DFT results

Within hybrid DFT (HSE06), rhombohedral DySiO in No. 166 (remark: 4f levels left out) is found to have a calculated band gap of 1.17 eV.

SrGe7N10 in Pc was studied in an optimally tuned hybrid with spin-orbit coupling, where its calculated band gap equals 4.18 eV.

Within hybrid DFT (HSE06), monoclinic Cu₂CdSnSe₃S in No. 8 is found to have a calculated band gap of 0.76 eV.

Within hybrid DFT (HSE06), monoclinic Fe₃Si₂O₈ in No. 14 is found to have a calculated band gap of 1.91 eV.

Within DFT (r2SCAN), monoclinic Ni₇Pt₅ in No. 3 is found to have a calculated band gap of 0.00 eV.

In the lab, MgSe (F-43m) shows a band gap of 4.0 eV (zincblende). Within hybrid DFT (HSE06), zinc-blende MgSe in No. 216 is found to have a calculated band gap of 3.68 eV.

Within DD-r2SCANH with spin-orbit coupling, triclinic Zn(IO₃)₂·2H₂O in No. 2 is found to have a calculated band gap of 6.03 eV.

Within hybrid DFT (HSE06), orthorhombic Zn₂PtO₄ in No. 74 is found to have a calculated band gap of 2.34 eV.

When RuGa2 (Fddd) is measured, the band gap is 0.42 eV. RuGa2 in Fddd was studied in DD-r2SCANH with spin-orbit coupling, where its calculated band gap equals 0.44 eV.

cubic antiperovskite Mg₃AsN was studied in hybrid DFT (HSE06), where its calculated band gap equals 2.31 eV.

Within DFT (r2SCAN), trigonal Zr₁₆In₈CN₇ in No. 164 (spin-unpolarized) is found to have a calculated band gap of 0.00 eV.

orthorhombic KBaNi₄P₄ in No. 65 was studied in DFT (r2SCAN), where its calculated band gap equals 0.00 eV.

trigonal Ba₇TiTa₁₆O₄₈ in No. 162 was studied in r2SCANh, where its calculated band gap equals 2.75 eV.

Within G0W0 with spin-orbit coupling, Mg3CdSe4 in Pmn21 is found to have a calculated band gap of 3.76 eV.

rhombohedral CsYSe₂ in No. 166 was studied in hybrid DFT (HSE06), where its calculated band gap equals 2.68 eV.

monoclinic Fe₄Co₅Ge in No. 12 was studied in DFT (r2SCAN), where its calculated band gap equals 0.00 eV.

Within hybrid DFT (HSE06), rhombohedral CaBi₂Te₄ in No. 166 is found to have a calculated band gap of 1.42 eV.

Within DFT (r2SCAN), orthorhombic NbTe₃ in No. 63 is found to have a calculated band gap of 0.00 eV.

monoclinic SnSiO₃ in No. 13 was studied in hybrid DFT (HSE06), where its calculated band gap equals 3.51 eV.

Within hybrid DFT (HSE06), cubic Mg₆FeO₈ in No. 225 is found to have a calculated band gap of 1.27 eV.

Within MS2, tetragonal ZnBeGe₂N₄ in No. 82 is found to have a calculated band gap of 2.52 eV.

Within DD-r2SCANH with spin-orbit coupling, monoclinic Mg₂HgTe₃ in No. 9 is found to have a calculated band gap of 2.21 eV.

cubic RuTeSe in No. 198 was studied in an optimally tuned hybrid with spin-orbit coupling, where its calculated band gap equals 0.64 eV.

In the lab, NiTe2 (P-3m1) shows a band gap of 0 eV (a metal, no gap). Within r2SCAN+rVV10, melonite (NiTe₂) is found to have a calculated band gap of 0.00 eV.

tetragonal CdZnGe₂As₄ in No. 82 was studied in evGW0, where its calculated band gap equals 0.80 eV.

Within DFT (r2SCAN), orthorhombic Li₄Sr₃P₄ in No. 71 is found to have a calculated band gap of 0.44 eV.

monoclinic Bi₃InS₆ in No. 11 was studied in hybrid DFT (HSE06), where its calculated band gap equals 1.94 eV.

hexagonal K₂Te₂ in No. 194 was studied in hybrid DFT (HSE06), where its calculated band gap equals 1.45 eV.

In the lab, Ga2O3 (C2/m) shows a band gap of 4.9 eV (direct). Within r2SCAN+rVV10, monoclinic Ga₂O₃ in No. 9 is found to have a calculated band gap of 2.70 eV.

In experiments on BaAu2S2 (I41/amd), the band gap is 2.49 eV. Within r2SCANh, BaAu2S2 in I41/amd is found to have a calculated band gap of 2.50 eV.

Ba3Mn2O8 in R-3m was studied in hybrid DFT (HSE06), where its calculated band gap equals 3.64 eV.

trigonal BaAl₂Ti₂O₈ in No. 147 was studied in hybrid DFT (HSE06), where its calculated band gap equals 6.57 eV.